{"formula": "In5PSb4", "sg": "R3m", "case": "-3% biaxial strain in the (0001) plane", "xc": "MACE-MPA-0 (machine-learned potential)", "E_strain [meV per atom]": 17.71, "mean biaxial stress (tension positive) [GPa]": -2.819}
{"formula": "RbScO2", "sg": "I-42d", "xc": "r2SCAN", "volume [A^3/atom]": 19.1, "lab value": "RbScO2 (P63/mmc): volume 14.63 Å³/atom (diffraction)"}
{"formula": "ordered SrSe0.75Te0.25", "sg": "I4/mmm", "case": "constrained to the Ba4Se3Te lattice", "xc": "PBEsol", "static dielectric constant κ": 21.5}
{"formula": "HfSn3S8", "sg": "P2", "xc": "PBEsol", "shear modulus (VRH average) [GPa]": 26.66, "Hill Young's modulus EH [GPa]": 71.53, "max. Γ phonon freq. (computed cell) [1/cm]": 349.6, "excess enthalpy over a mechanical mixture of Pbcn SnS2 and Pbcn HfS2 [meV per atom]": 4.527, "VRH Poisson's ratio": 0.341, "isotropic aggregate VP [km/s]": 4.710}
{"formula": "FrAgCu2Se2", "sg": "C2/m", "case": "under biaxial strain of -2% in the (010) plane", "xc": "r2SCAN", "lowest zone-centre optic mode frequency (negative when imaginary) [1/cm]": 44.02, "average electronic part of the relative permittivity": 4.880, "mean long-wavelength refractive index": 2.209}
{"formula": "Ba2Al7Sn", "sg": "P-4m2", "xc": "PBEsol", "bulk modulus [GPa]": 53}
{"formula": "ordered Sn0.125Ge0.125Si0.75", "sg": "Cm", "xc": "MACE-MPA-0 (machine-learned potential)", "ΔHf [eV per atom]": 0.06}
{"formula": "WO3", "sg": "P21/c", "xc": "MS0", "ΔHf [eV per atom]": -2.17, "lab value": "WO3 (yellow, P21/c): formation enthalpy -200.8 kcal/mol, or -2.177 eV/atom (298 K)"}
{"formula": "SrCoGa", "sg": "P4/nmm", "xc": "r2SCAN", "remark": "doubtful", "ρ(300 K) [μΩ-cm]": 48.6}
{"formula": "MgCd2Hg2Te5", "sg": "R3m", "xc": "r2SCAN", "unit-cell edge length a [Å]": 4.635, "c lattice constant [Å]": 56.52, "crystal density [g/cm^3]": 6.103, "mean nearest-neighbor separation [Å]": 2.829, "minimum first-shell distance around Te [Å]": 2.806, "largest Te–ligand distance in the first coordination shell [Å]": 2.855}
{"formula": "strontium germanate", "sg": "Pm-3m", "xc": "PBEsol", "ΔHf [eV per atom]": -2.32}
{"formula": "Zr6AgP2", "sg": "P-62m", "xc": "PBEsol", "ρ(300 K) [μΩ-cm]": 75.0}
{"formula": "TiRu2MoN4", "sg": "P3m1", "xc": "HSEsol", "mean density of states in a window of roughly ±0.2 eV centred on EF [states/eV per atom]": 0.374}
{"formula": "AgCuTl2Se4", "sg": "I-42m", "xc": "PBEsol", "elastic constant C33 [GPa]": 60.92, "elastic constant C44 [GPa]": 22.96, "max. Γ phonon freq. (computed cell) [1/cm]": 195.9, "VRH Poisson's ratio": 0.369, "isotropic aggregate VP [km/s]": 3.242, "polycrystalline transverse sound velocity [km/s]": 1.478}
{"formula": "ditantalum silicide", "sg": "P-3m1", "xc": "r2SCAN", "volume [A^3/atom]": 17.5}
{"formula": "CuPd5As", "sg": "P4/mmm", "xc": "r2SCAN", "ρ(300 K) [μΩ-cm]": 8.6}
{"formula": "KLi2Sb", "sg": "Fm-3m", "xc": "HSE12", "remark": "without LO-TO splitting", "highest phonon wavenumber at q = 0 (without LO–TO splitting) [1/cm]": 250}
{"formula": "MgLaCu2Ge2", "sg": "P-3m1", "case": "on the lattice of MgLaPd2Ge2", "xc": "TM", "mean density of states in a window of roughly ±0.2 eV centred on EF [states/eV per atom]": 0.401}
{"formula": "Co2PtNiAlSi", "sg": "I212121", "case": "-1% biaxial strain in the (100) plane", "xc": "r2SCAN", "mean density of states in a window of roughly ±0.4 eV centred on EF [states/eV per atom]": 0.822, "E_strain [meV per atom]": 2.329, "mean biaxial stress (tension positive) [GPa]": -2.830}
{"formula": "Sb2Te2Se", "sg": "Immm", "xc": "LDA", "calculated band-gap energy [eV]": 0.00, "lab value": "Sb2Te2Se (alloy, R-3m): band gap 0.42 eV (98 K, FTIR)"}
{"formula": "LiZrPdGa", "sg": "F-43m", "xc": "TPSS", "volume [A^3/atom]": 15.6}
{"formula": "TiRh3", "sg": "Pm-3m", "case": "+3% uniaxial strain along [111], other dimensions held", "xc": "MS2", "mean density of states in a window of roughly ±0.2 eV centred on EF [states/eV per atom]": 0.809, "avg. Fermi velocity vF [10⁵ m/s]": 4.266}
{"formula": "ilmenite CdSnO3", "sg": "R-3", "case": "+1.5% uniaxial strain along [11-20]", "xc": "MACE-MPA-0 (machine-learned potential)", "E_strain [meV per atom]": 1.491, "uniaxial normal stress (compression negative) [GPa]": 2.389}
{"formula": "stannite-type CZTSe", "case": "ε_[110] = -1.6%, uniaxial", "xc": "HISS", "volume [A^3/atom]": 22.9, "lab value": "unstrained Cu2ZnSnSe4 (I-42m): volume 22.93 Å³/atom (diffraction)"}
{"formula": "NaIrS2", "sg": "P-3m1", "xc": "PBEsol", "me* [m0]": 0.37}
{"formula": "Ga6PN3Sb2", "sg": "Cm", "xc": "r2SCAN", "average distance between P and its 4 nearest neighbours [Å]": 2.315, "average distance between N and its 4 nearest neighbours [Å]": 2.071}
{"formula": "SrMg2N2", "sg": "P-3m1", "xc": "WC", "volume [A^3/atom]": 14.5}
{"formula": "monocalcium aluminate", "sg": "P2_1/m", "case": "under biaxial strain of -0.8% in the (001) plane", "xc": "AM05", "calculated band-gap energy [eV]": 5.06}
{"formula": "ordered Mg0.5Zn0.5O", "sg": "Pmn2_1", "case": "under biaxial strain of -0.8% in the (001) plane", "xc": "r2SCAN", "largest Mg–ligand distance in the first coordination shell [Å]": 1.986, "(001) out-of-plane strain [%]": 1.131}
{"formula": "Zr3AgAl3Si2", "sg": "P-62m", "xc": "PET-OMat-S (machine-learned potential)", "elastic constant C44 [GPa]": 65.91, "VRH Poisson's ratio": 0.367, "isotropic aggregate VP [km/s]": 5.520, "polycrystalline transverse sound velocity [km/s]": 2.526, "elastic-constant Debye temperature TD [K]": 326.4}
{"formula": "Ba2TlInBr5Cl", "sg": "P1", "case": "on the lattice of Sr2TlInBr5Cl", "xc": "HSE06", "calculated min. direct gap [eV]": 4.080}
{"formula": "BeZnS2", "sg": "I-42d", "xc": "SevenNet-l3i5 (machine-learned potential)", "shear modulus (VRH average) [GPa]": 38.76, "Hill Young's modulus EH [GPa]": 99.64, "elastic constant C11 [GPa]": 114.5, "elastic constant C12 [GPa]": 62.88, "elastic constant C13 [GPa]": 60.18, "elastic constant C33 [GPa]": 102.2}